Simulation summary

Q: What does LDA give for AlTi<sub>2</sub>N MAX phase (-1% equibiaxial strain in (10-10))?
A: The density of states within about 0.2 eV of the Fermi level is 0.451 states/eV per atom.

Q: What does SevenNet-0 (machine-learned potential) give for rhombohedral ordered MgSn<sub>0.5</sub>Ge<sub>0.5</sub>O<sub>3</sub> [#146] (P = 4 GPa)?
A: The lowest optical phonon at the zone centre (negative if imaginary) is 163.3 cm⁻¹.

Task: estimate the PBE result for hexagonal SbIn<sub>2</sub>Bi<sub>3</sub> [#187].
Answer: lattice constant a 4.316 Å, lattice constant c 12.05 Å, density 8.357 g/cm³, mean distance to the nearest neighbour 3.177 Å, shortest distance from Sb to its first shell of neighbours 3.208 Å and longest distance from Sb to its first shell of neighbours 3.208 Å

Task: estimate the r2SCAN result for trigonal MoZrN<sub>2</sub> [#164] (P-3m1 configuration, 25% heteroatomic pairs).
Answer: density 8.040 g/cm³ and mean distance to the nearest neighbour 2.226 Å

Task: estimate the PET-OMat-S (machine-learned potential) result for orthorhombic Ni<sub>9</sub>Fe<sub>2</sub>Mn [#65] (remark: without LO-TO splitting).
Answer: highest zone-center phonon 285 cm⁻¹

Task: estimate the GFN1-xTB (tight binding) result for orthorhombic SnGeSi [#25] (-1.5% [001] uniaxial strain).
Answer: energy relative to the unstrained cell 0.818 meV/atom and uniaxial stress, positive in tension -0.718 GPa

Q: What does GW (G0W0 from PBE) give for trigonal YLaO<sub>3</sub> [#156] (-2.25% [1-100] uniaxial strain) (remark: doubtful: the k-points may have missed a band edge, or a crossing of bands)?
A: The calculated band gap is 5.7 eV.

Q: What does revPBE give for beta-Ge3N4 [P63/m] (+3.6% uniaxial strain along [1-100], other dimensions held)?
A: The calculated band gap is 1.8 eV.

Task: estimate the WC result for monoclinic GaIr<sub>4</sub>Ta<sub>2</sub>Sr<sub>2</sub> [#12].
Answer: density of states within about 0.2 eV of the Fermi level 0.507 states/eV per atom

Task: estimate the HSE06 result for tetragonal SnTiSr<sub>2</sub>O<sub>6</sub> [#87] (P = 2 GPa).
Answer: calculated band gap 4.6 eV

Task: estimate the PBEsol result for monoclinic Ni<sub>6</sub>ScC<sub>2</sub>Te<sub>2</sub> [#6] (+2.4% equibiaxial strain in (100)).
Answer: lattice constant a 6.351 Å, lattice constant b 3.686 Å, lattice constant c 7.203 Å, density 6.944 g/cm³, mean distance to the nearest neighbour 2.016 Å and shortest distance from C to its first shell of neighbours 1.801 Å

Q: What does PBEsol give for α-quartz SiO2 [P3221] (+0.5% biaxial strain in the (0001) plane)?
A: The volume is 13 Å³ per atom.
In experiments on unstrained SiO2 (P3221), the volume is 12.55 Å³/atom (diffraction).